{"compound": "CClN", "space_group": "P4/nmm", "method": "r2SCAN+D3(BJ)", "CBM effective mass [m0]": 0.82}
{"compound": "Ni6CoSi7", "space_group": "P4/mmm", "system": "(100) in-plane biaxial strain of -1.5%, no out-of-plane cell relaxation", "method": "HSE", "calculated bandgap energy [eV]": 0.00}
{"compound": "InGaS2Se", "space_group": "Cm", "method": "GGA-PBEsol", "remark": "without LO-TO splitting", "highest Γ-point phonon frequency [1/cm]": 328}
{"compound": "Sr2Ag2ZrSe4S", "space_group": "Cm", "method": "MS0", "E_form [eV/atom]": -1.34}
{"compound": "alpha-ThSi2-type strontium disilicide", "method": "r²SCAN", "calculated bandgap energy [eV]": 0.00, "expt.": "SrSi2 (P4132): band gap = 0.04 eV (infrared optical conductivity)"}
{"compound": "Ta6FeAl2", "space_group": "P-62m", "system": "on the lattice of Zr6FeAl2", "method": "GGA-PBEsol", "near-Fermi-level density of states (DOS, window half-width ≈ 0.2 eV) [states/eV per atom]": 0.792}
{"compound": "In2Au4BiSb", "space_group": "Amm2", "system": "-0.8% uniaxial strain parallel to [010]", "method": "r²SCAN", "remark": "doubtful", "E_strain [meV atom⁻¹]": 0.056}
{"compound": "AgMnZnAsTe4", "space_group": "I-4", "method": "BEEF-vdW", "E_form [eV/atom]": -0.12}
{"compound": "Mn4Fe2AlGa", "space_group": "Pmmm", "method": "vdW-DF-cx", "spin polarisation of the electronic states near the Fermi level [%]": 6.93, "largest atomic spin magnetic moment [Bohr magnetons]": 1.882}
{"compound": "HgMg4S2Te3", "space_group": "R3m", "method": "HSE", "calculated bandgap energy [eV]": 1.16}
{"compound": "NiSc", "space_group": "Pm-3m", "method": "r²SCAN", "near-Fermi-level density of states (DOS, window half-width ≈ 0.2 eV) [states/eV per atom]": 0.620, "mean Fermi velocity ⟨v_F⟩ [10⁵ m/s]": 6.518}
{"compound": "MgAlInHfO6", "space_group": "R3", "method": "MVS", "calculated lowest direct band-gap energy E_dir [eV]": 4.870}
{"compound": "Rh6SnPb", "space_group": "Cm", "method": "PET-OMAD-S (machine-learned potential)", "E_form [eV/atom]": -0.12}
{"compound": "CoAuCu4Sn6", "space_group": "P-3m1", "method": "r²SCAN", "lattice parameter a [Å]": 4.114, "c [Å]": 15.47, "mass per unit volume [g cm⁻³]": 8.953, "average nearest-neighbour interatomic distance [Å]": 2.598, "shortest Cu–neighbor distance in the first coordination shell [Å]": 2.482, "distance from copper to the furthest atom in its first coordination sphere [Å]": 2.742}
{"compound": "B2NAs", "system": "2D form", "method": "r²SCAN", "lowest zone-centre optic mode frequency (negative when imaginary) [1/cm]": 170.5}
{"compound": "tantalum disulfide", "space_group": "P42/mnm", "method": "HSE06+D3(BJ)", "calculated bandgap energy [eV]": 0.00}
{"compound": "Si2C3", "space_group": "Imma", "method": "r2SCAN+D3(BJ)", "volume [Å³/atom]": 11.0}
{"compound": "BiAsTe3", "space_group": "C2/m", "method": "r2SCAN+D3(BJ)", "Voigt–Reuss–Hill shear modulus [GPa]": 17.75, "Hill-averaged Young's modulus [GPa]": 44.37, "ν (Hill average)": 0.250}
{"compound": "C4H10N2O4", "space_group": "P21/c", "method": "sX-LDA", "remark": "doubtful: the result may have an error that comes from the set-up or the analysis", "calculated bandgap energy [eV]": 3.96}
{"compound": "InSnSb", "space_group": "I4mm", "method": "GGA-PBEsol", "E_form [eV/atom]": 0.04}
{"compound": "In2Al3PAs4", "space_group": "Imm2", "system": "(001) in-plane biaxial strain of +3%, no out-of-plane cell relaxation", "method": "GGA-PBEsol", "lowest zone-centre optic mode frequency (negative when imaginary) [1/cm]": 50.67}
{"compound": "Pd2Ni2GeSi", "space_group": "P4mm", "method": "PET-OMat-S (machine-learned potential)", "remark": "without LO-TO splitting", "highest Γ-point phonon frequency [1/cm]": 401}
{"compound": "niobium diselenide", "space_group": "P63mc", "method": "rev-vdW-DF2", "volume [Å³/atom]": 21.6, "expt.": "NbSe2 (P-6m2): volume = 21.56 Å³/atom (diffraction)"}
{"compound": "Hf6Zn7", "space_group": "R-3m", "method": "GGA-PBEsol", "bulk elastic modulus [GPa]": 121}